{"formula": "CdCl2", "sg": "Pnnm", "case": "(001) surface, 3.9 Å film", "xc": "rSCAN", "calculated smallest direct gap [eV]": 3.982, "lab value": "bulk CdCl2 (R-3m): band gap = 6.4 eV (single crystal, near-normal-incidence reflectance)"}
{"formula": "Sc2InGaO6", "sg": "Cm", "case": "N substituting for O (next to 1 Ga), 1 in 18", "xc": "HSEsol", "calculated gap between filled and empty levels [eV]": 2.584, "net spin moment of the cell [μB]": 1, "largest spin moment on one atom [μB]": 0.616}
{"formula": "trigonal H₂Cd₂O₂BrCl", "sg": "P3m1, trigonal", "case": "S at the Br position, dopant: S, 25%", "xc": "HSE06", "calculated widest gap near the Fermi level [eV]": 1.904, "calculated gap between filled and empty levels [eV]": 0.000}
{"formula": "trigonal InBP₂", "sg": "P3m1, trigonal", "xc": "PBEsol", "density of states within about 0.2 eV of the Fermi level [states/eV per atom]": 0.141, "shear modulus (Hill average) [GPa]": 42.89, "Young's modulus (Hill average) [GPa]": 110.7, "elastic constant C11 [GPa]": 123.2, "elastic constant C12 [GPa]": 52.83, "elastic constant C13 [GPa]": 54.97}